* Ir₂ZrSiGe (I4mm, tetragonal), -1.5% [001] uniaxial strain: SOGGA11 density of states within about 0.4 eV of the Fermi energy 0.378 states/eV per atom, E_strain 3.137 meV/atom, applied uniaxial stress (σ > 0 for tension) -3.928 GPa
* AlCu₅Ni₆ (Immm, orthorhombic): r²SCAN density of states within about 0.4 eV of the Fermi energy 1.006 states/eV per atom
* SnGe₃STeSe₂ (Amm2, orthorhombic): r²SCAN (remark: doubtful: it includes the strain energy of another functional's geometry) energy relative to the Pm ordering with 62% unlike pairs 14.95 meV/atom
* AlSc₄CuTe₈ (P4̄2m, tetragonal): GGA-PBEsol ΔHf -0.7 eV atom⁻¹
* CuRbF₆ (R3̄, rhombohedral): HSE06 (remark: doubtful: two programs disagree under PBEsol) cell volume per atom 16 Å³ per atom
* Li₅K₇Sb₄O₁₆ (P2, monoclinic): HSE06 (remark: doubtful) harmonic average of the effective mass of holes over crystal directions 4.154 m0
* ReKCsBr₆ (F4̄3m, cubic): PET-OMat-S (machine-learned potential) (remark: not the ground state) cell volume per atom 36 Å³ per atom
* PdAg₃PtNb (P1, triclinic): LDA (remark: doubtful: it includes the strain energy of another functional's geometry) ΔHf -0.1 eV atom⁻¹
* Pt3Al (Pm-3m), +1% biaxial strain in the (111) plane: HSE06 theoretical VBM–CBM gap 0.0 eV
* BiIn₂NiPd (P3m1, trigonal): HSE06 density of states within about 0.2 eV of the Fermi energy 0.375 states/eV per atom
* Ag₂LiSbSe₄ (I4̄, tetragonal): r²SCAN electron band mass 0.14 m0
* C10H12N2 (Cc), at 1 GPa: SCAN+rVV10 (remark: doubtful: the cell isn't fully relaxed) cell volume per atom 8 Å³ per atom; vs observed: C10H12N2 (Cc) at ambient pressure: volume = 8.86 Å³/atom (100 K, diffraction)
* Nb7Sn (I4/mmm), +2.4% biaxial strain in the (110) plane, other dimensions held: HSE06 theoretical VBM–CBM gap 0.0 eV
* Y3Fe2Co6Ni (R-3m): PBEsol+SOC density of states within about 0.4 eV of the Fermi energy 1.252 states/eV per atom, maximum spin magnetic moment on a single atom 2.451 μB, maximum absolute m_orb over all atomic sites 0.095 μB
* GaCuPdBa (R3m, rhombohedral): HSE06 (remark: doubtful) average Fermi velocity 6.062 10⁵ m/s
* ZrHf₄S₉Se (P3m1, trigonal): HSE06+D3 theoretical direct band gap 1.858 eV, harmonic average of the effective mass of holes over crystal directions 0.318 m0
* YbRbS₂ (P6₃/mmc, hexagonal): GGA-PBEsol min. optical phonon freq. at Γ (imag. as negative) 38.28 1/cm, orientationally averaged electronic relative permittivity εr,∞ 5.056, long-wavelength refractive index n∞ averaged over polarisation directions 2.249, optical birefringence (extraordinary minus ordinary) -0.222
* Al₂Ir₂FeMnHf₂ (P4̄m2, tetragonal): r2SCAN+rVV10 theoretical VBM–CBM gap 0.0 eV
* BaAl2Sn2O8 (P-3): SevenNet-l3i5 (machine-learned potential) Voigt–Reuss–Hill shear modulus 23.47 GPa, polycrystalline Young's modulus (Hill) 63.03 GPa, elastic constant C11 109.2 GPa, elastic constant C12 58.78 GPa, elastic constant C13 42.04 GPa, elastic constant C33 100.7 GPa
* V₂Ca₃O₇ (I4/mmm, tetragonal): OFR2 density of states within about 0.4 eV of the Fermi energy 0.294 states/eV per atom
* La₄As₂SbBi (P2/m, monoclinic), -2.4% [100] uniaxial strain: HSE06 theoretical VBM–CBM gap 0.0 eV
* Ag₂CaLi₂As₂ (R3̄m, rhombohedral), +1.5% [0001] uniaxial strain: LDA density of states within about 0.2 eV of the Fermi energy 0.121 states/eV per atom
* CdB₂C₈N₈ (P3̄m1, trigonal): HSE06+D3(BJ) theoretical VBM–CBM gap 7.3 eV
* 9R perovskite BaSiO₃, (0001) biaxial strain, ε∥ = +1.5%, ε⊥ = 0: CHGNet 0.3.0 (machine-learned potential) E_strain 4.961 meV/atom, average in-plane stress (σxx + σyy)/2 (tensile > 0) 4.343 GPa
* Ru₈Ge (I4/mmm, tetragonal): SevenNet-l3i5 (machine-learned potential) ΔHf 0.0 eV atom⁻¹
* AgW₃O₈ (C2/m, monoclinic): MACE-MPA-0 (machine-learned potential) min. optical phonon freq. at Γ (imag. as negative) 23.26 1/cm
* Ag5HCl4 (I4/mmm): r²SCAN cell volume per atom 19 Å³ per atom
* ordered W₀.₅Mo₀.₅Se₂ (Cmm2, orthorhombic): r2SCAN+rVV10 cell volume per atom 21 Å³ per atom
* CuBS₂ (P2₁, monoclinic), +1.5% [001] uniaxial strain: LDA theoretical VBM–CBM gap 1.3 eV; vs observed: CuBS2 (I-42d): optical gap = 3.61 eV (at an unstated temperature, by diffuse reflectance, on a powder)
* Ga₄PdSc₅ (P4/mmm, tetragonal): HSE12+SOC density of states within about 0.2 eV of the Fermi energy 0.270 states/eV per atom
* Fe₃Mn₈Nb (P3m1, trigonal): SevenNet-0 (machine-learned potential) Voigt–Reuss–Hill shear modulus 37.29 GPa, polycrystalline Young's modulus (Hill) 100.7 GPa, elastic constant C11 172.3 GPa, elastic constant C12 81.07 GPa, elastic constant C13 80.52 GPa, elastic constant C33 175.9 GPa
* Ti8Ge (I4/mmm), +2% uniaxial strain along [110]: WC density of states within about 0.2 eV of the Fermi energy 1.277 states/eV per atom